* Pa3PbB [No. 221]: r2SCAN+rVV10 formation energy -0.07 eV per atom
* BaY2Au3Ge3 [No. 164]: PBE formation energy -0.79 eV per atom
* EuZnAsF [No. 166]: r2SCAN formation energy -2.03 eV per atom
* La8Ni4Zn2Sn2H [No. 121], spin polarisation off: r2SCAN formation energy -0.45 eV per atom
* UMoO6 (uranyl molybdate) [No. 146]: r2SCAN formation energy -2.57 eV per atom; vs experiment: UMoO6 (P21/c): formation enthalpy = -1972 kJ/mol (give or take 0.017, at 298 K, by scanning calorimetry of its decomposition)
* Y3AlO6 [No. 36]: r2SCAN formation energy -3.74 eV per atom
* Tl2Cu3AlSe4 [No. 132]: r2SCAN+rVV10 formation energy -0.48 eV per atom
* chalcopyrite lithium gallium ditelluride [No. 122]: r2SCAN+rVV10 formation energy -0.72 eV per atom
* Ag2CdCl4 [No. 227]: r2SCAN+rVV10 formation energy -0.95 eV per atom
* ThAlCN [No. 63]: r2SCAN+rVV10 formation energy -1.06 eV per atom
* Cu2GaAl2 [No. 164]: r2SCAN formation energy -0.13 eV per atom
* CaAu12Pb3Bi2 [P3m1]: r2SCAN formation energy -0.17 eV per atom